WHfB2 (space group Amm2, #38)
functional: r2SCAN
heat of formation: -0.70 eV/atom

PtRa (space group P6_3/mmc, #194)
functional: linear response in PBEsol
electron-phonon coupling parameter λ_el-ph: 0.11

CdNa7BC57 (space group P1, #1)
functional: r2SCAN, from the optical spectrum
free-carrier plasma energy: 2.96 eV

Bi2Au (space group Pa-3, #205)
functional: anisotropic Eliashberg theory in PBEsol
anisotropic Eliashberg T_c: 1.7 K

Sc16O21 (space group P-1, #2)
functional: r2SCAN
mean atomic volume: 12.9 A^3/atom

HgBr2 (space group P-3m1, #164)
functional: r2SCAN+rVV10, averaged at 300 K
average effective mass of holes: 1.14 m0

half-Heusler SnPdZr
functional: r2SCAN
mean atomic volume: 21.4 A^3/atom
experimental value: volume = 21.05 Å³/atom (diffraction)

AuK2P (space group Cmcm, #63)
functional: r2SCAN+rVV10
heat of formation: -0.58 eV/atom

Cu4Sr3P4F2 (space group I4/mmm, #139)
functional: r2SCAN
heat of formation: -1.50 eV/atom

GaSeCl (space group Pnnm, #58)
functional: r2SCAN+D4
calculated density: 4.02 g/cm3
formation energy ΔE_cp relative to the most competing phases: -42 meV/atom
experimental value: GaSeCl (phase not stated): density = 3.54 g/cm³

Tm2LiPS2 (space group R3m, #160), temperature: 300
functional: r2SCAN
largest eigenvalue of κ_lat (r2SCAN, phonon BTE, T = 300 K): 7.46 W/(m K)
direction-averaged phonon thermal conductivity of the isotopically pure crystal at 300 K from the Boltzmann transport equation with r2SCAN: 5.61 W/(m K)
four-phonon scattering rate of heat-carrying phonons normalized to their total rate at 300 K (Boltzmann equation, r2SCAN functional): 10 %
κ-weighted median phonon MFP (r2SCAN, BTE, 300 K): 34.8 nm

NbCu3Se4 (space group I-42m, #121)
functional: DD-r2SCANH with spin-orbit coupling
computed energy band gap: 0.62 eV
experimental value: NbCu3Se4 (P-43m): band gap = 2.13 eV (optical)

Th3P4-type La3Te4
functional: a learned potential, quasi-harmonic to first order, on a structure that the potential relaxed and DFT didn't
MLIP-predicted CLTE at T = 300 K, averaged over the three axes: 14.9 10⁻⁶/K
average linear CTE (300–1000 K, MLIP): 15.1 10⁻⁶/K
average Grüneisen parameter at 300 K from a machine-learning potential: 2.06
α_V K_T (300 K, ML potential): 2.66 MPa/K
linear thermal expansion coefficient along the a axis at 300 K from a machine-learning potential: 14.9 10⁻⁶/K
linear thermal expansion coefficient along the b axis at 300 K from a machine-learned potential: 14.9 10⁻⁶/K
experimental value: Grüneisen parameter = 1.76 (295 K, experimental thermodynamic value from Delaire et al. 2009)

NiSc (space group Pm-3m, #221)
functional: r2SCAN
mean atomic volume: 15.6 A^3/atom
experimental value: volume = 15.94 Å³/atom (diffraction)

Zn2NBr (space group Ima2)
functional: r2SCAN
calculated density: 5.14 g/cm3
atomisation energy per atom: 2.74 eV/atom

Ti2O3 (space group C2/m)
functional: r2SCAN+rVV10
spectral width of the transparent region above the lowest plasmon frequency: 0.00 eV
width of the hyperbolic energy window: 0.53 eV
CIELAB chroma: 5
lightness L*: 72
a*: 1
CIELAB b*: 5